Computed values

TPSS gives Li5TlO4 (P2/m) a formation energy from the elements of -1.59 eV per atom. vdW-DF2 predicts that RbCsMgBr2Cl2 (I4mm, no. 107) has a formation energy from the elements of -2.27 eV per atom. PET-OMat-S (machine-learned potential) predicts that BaCo2Sb2 (I4/mmm) has a polycrystalline shear modulus in the Voigt-Reuss-Hill approximation of 23.05 GPa, a Young's modulus (Voigt–Reuss–Hill average) of 59.52 GPa, an elastic constant C11 of 107.5 GPa, an elastic constant C12 of 29.74 GPa, an elastic constant C13 of 41.63 GPa and an elastic constant C33 of 41.38 GPa. DFT (LDA) gives SrIrGe3 (I4mm, no. 107) (in the unit cell of SrNiGe3) a mean density of states in a window of roughly ±0.2 eV centred on EF of 0.311 states/eV per atom. DFT-PBEsol gives GaAl2P3 (Immm) (remark: without LO-TO splitting) a top zone-centre optical mode of 315 cm⁻¹. SCAN gives FePt2 (Immm, no. 71) a magnetic moment of 1.28 μB/atom. DFT (LDA) predicts that ordered Sn0.125Si0.875 (P3m1, no. 156) (under biaxial strain of +3.6% in the (0001) plane) has a volume per atom of 22.6 Å³/atom. DFT-HSE06 gives Y2Sc2AlN5 (R3m, no. 160) (ε_[1-100] = +2%, uniaxial) a computed lowest direct bandgap of 2.005 eV, an energy difference ΔE with respect to the unstrained lattice of 4.036 meV per atom and a uniaxial tensile stress (negative in compression) of 5.282 GPa. GFN1-xTB (tight binding) predicts that Ti4NbC4 (I4/m, no. 87) has a K0 of 233 GPa. DFT-r2SCAN gives MgCdSn2Sb4 (I-4, no. 82) a volume per atom of 34.9 Å³/atom. DFT-PBEsol gives Ag2CdGeS2TeSe (P1, no. 1) a formation energy from the elements of -0.25 eV per atom. DFT-HSE06 gives A15 Ta3Sn a computed band gap Eg of 0.00 eV. In the lab, Ta3Sn (Pm-3n) shows a band gap of 0 eV (A15, a metal, no gap). RPA@r2SCAN gives PdNiIn2 (Fm-3m, no. 225) a formation energy from the elements of -0.36 eV per atom. DFT-HSE06 gives PtGaGe (F-43m) (on the lattice of CoGaGe) a mean density of states in a window of roughly ±0.2 eV centred on EF of 0.273 states/eV per atom and a mean Fermi speed of 11.09 10⁵ m/s. DFT-HSE06 predicts that ordered PtS0.5Se1.5 (P-3m1, no. 164) (remark: doubtful: it includes the strain energy of another functional's geometry) has a formation energy from the elements of -0.47 eV per atom. HISS predicts that CaNbNO2 (I4cm, no. 108) (in the unit cell of SrNbNO2) has a computed band gap Eg of 3.68 eV. Experiment gives unstrained CaNbNO2 (alloy, Pnma) a band gap of 2.1 eV (optical absorption edge).